crystal; space group; case; method; result; measured
As2Te2O; R3m; -; SevenNet-l3i5+D3(BJ) (machine-learned potential); energy of formation -0.05 eV per atom; -
YTiO3; P6_3/mmc; -; PBE; "density 4.751 g/cm³; mean distance to the nearest neighbour 2.057 Å; lattice constant a 3.510 Å; lattice constant c 12.11 Å; mean distance from the Ti site to its 5 nearest neighbours 2.013 Å"; -
WGeSi; P4/mmm; -; PBEsol; energy of formation -0.22 eV per atom; -
Pd3Ni4Ge4Si; I4mm; +1% biaxial strain parallel to (001); r2SCAN; "lattice constant a 5.325 Å; lattice constant c 11.76 Å; density 8.693 g/cm³; mean distance to the nearest neighbour 2.413 Å; shortest distance from Pd to its first shell of neighbours 2.392 Å; longest distance from Pd to its first shell of neighbours 2.757 Å"; -
WSeS; P-6m2; -; PBE+D3(BJ); hole mass (harmonic mean over directions) 0.790 m_e; -
Cd5S4Se; R3m; -; PBEsol; volume 25.5 Å³ per atom; -
InGa2AlP4; Cm; -; SevenNet-0 (machine-learned potential); energy of formation -0.41 eV per atom; -
In4AlN5; I4/mmm; -; LDA; hole mass (harmonic mean over directions) 0.597 m_e; -
PtNiSi2; Pmc2_1; [001] axis strained by -4.5%, remaining dimensions unchanged; PBE; theoretical band gap 0.00 eV; -
defect chalcopyrite CdAl2S4; I-4; -; PET-MAD-S 1.6 (machine-learned potential); volume 22.7 Å³ per atom; volume 22.82 Å³/atom (diffraction)
Zn2In2O5; P63/mmc; +2% biaxial strain in the (0001) plane; PBEsol+D3; volume 13.2 Å³ per atom; -
La2FeCoO6; C2/m; -; PBEsol; volume 11.0 Å³ per atom; -
hexagonal close-packed Tc; -; +2.4% strain applied along the [1-100] axis; vdW-DF-cx; "density of states within about 0.2 eV of the Fermi level 1.031 states/eV per atom; mean Fermi velocity 4.948 10⁵ m/s; uniaxial stress, positive in tension 8.750 GPa"; -
ZrNbRu2Si2; Pm; under 2 GPa pressure; PBEsol; theoretical band gap 0.00 eV; -
V4ZrCN4; R3m; under 7.5 GPa pressure; r2SCAN; "lattice constant a 2.959 Å; lattice constant c 36.15 Å; density 6.596 g/cm³; mean distance to the nearest neighbour 2.062 Å; mean distance from the V site to its 6 nearest neighbours 2.062 Å"; -
CdS; P6_3mc; under 1.5 GPa pressure; PBE; lowest optical phonon at the zone centre (negative if imaginary) 32.94 cm⁻¹; -